Calculated properties

Mg5CaSe6 (C2/m, #12), +0.8% biaxial strain in the (100) plane | WC | cell volume per atom: 21.7 A^3/atom
orthorhombic Cu2BaSe2, +3% biaxial strain in the (001) plane | M06-HF | theoretical E_g^dir: 7.055 eV | median optical transition energy E_med: 11.52 eV [measured: unstrained Cu2BaSe2 (Pnma): band gap 1.8 eV (powder, 295 K, diffuse reflectance)]
NbRb3Te4 (I-43m, #217) | PBEsol | E_f: -0.72 eV per atom
CBr3F3Ge (C2/m, #12), at 1 GPa | r2SCAN+rVV10 | theoretical E_g: 3.71 eV